Q: What does DFT (r2SCAN) give for InAlO₂ (space group R3̄m, rhombohedral)?
A: The mean atoms-in-molecules (AIM) basin volume for In is 18.0 Å³, the mean atoms-in-molecules (AIM) basin volume for Al is 3.3 Å³ and the mean atoms-in-molecules (AIM) basin volume for O is 12.8 Å³.

Task: estimate the r2SCAN+U result for NiCoTeO₆ (space group P4₂nm, tetragonal).
Answer: Ni spin moment magnitude (with SOC) 1.53 μB, Co spin moment magnitude (with SOC) 1.45 μB and net spin magnetic moment including spin–orbit interaction 3.00 μB per formula unit

Task: estimate the r2SCAN+U result for NiSn₃(PO₄)₄ (space group Pm, monoclinic).
Answer: ΔHf -2.1 eV atom⁻¹

Task: estimate the DFT (r2SCAN) result for LaNiScS₃ (space group P2₁/m, monoclinic).
Answer: atomic volume 20 Å³/atom

Q: What does r2SCAN shifted to the HSE06 gap give for Ac₂H₂SeS (space group P3̄m1, trigonal)?
A: The refractive index for 589 nm light polarised normal to the c axis is 2.57 and the refractive index at 589 nm for light polarized along c is 2.53.

Task: estimate the hybrid DFT (HSE06) result for KCeMo₂O₈ (space group P3̄m1, trigonal).
Answer: computed smallest direct band-gap energy Eg,dir 3.02 eV

Task: estimate the DFT (r2SCAN) result for MoCr4Pt (space group F-43m).
Answer: total magnetic moment per atom 0.0 μB per atom

Task: estimate the r2SCAN+rVV10 shifted to the HSE06 gap result for KSrBeCl5 (space group C2/c).
Answer: real part of the refractive index at 589 nm with the electric field 10° off the a axis 1.61, principal refractive index at 589 nm (axis inclined 13° to c) 1.62 and refractive index at 589 nm for light polarized along b 1.63

Q: What does r2SCAN+U give for FrNiFeF₆ (space group Imma, orthorhombic)?
A: The E_above_hull is 0.0 meV/atom, the mass density is 5.31 g/cm³ and the formation energy E_f calculated with spin–orbit coupling (SOC) is -2.671 eV atom⁻¹.

Task: estimate the DFT (r2SCAN) result for plutonium disilicide (PuSi₂) (space group P6/mmm, hexagonal).
Answer: Pu spin moment magnitude (with SOC) 4.70 μB

Q: What does DFT (r2SCAN) give for AgCrSe2 (space group R-3m)?
A: The band gap pressure coefficient is -19.7 meV/GPa, the computed volume deformation potential of the band gap aV is 1.49 eV, the computed volume deformation potential of the minimum direct band gap is -0.28 eV, the logarithmic derivative of the magnetic moment with respect to volume is 0.43 and the bulk modulus (K) is 75.7 GPa.
Measurements on AgCrSe2 (R3m) find a bulk modulus of 57.8 GPa (roughly, at room temperature, from ultrasonic speeds of sound).

Q: What does hybrid DFT (HSE06) give for rubidium indium selenide (RbInSe₂) (space group C2/c, monoclinic)?
A: The computed energy gap is 2.6 eV.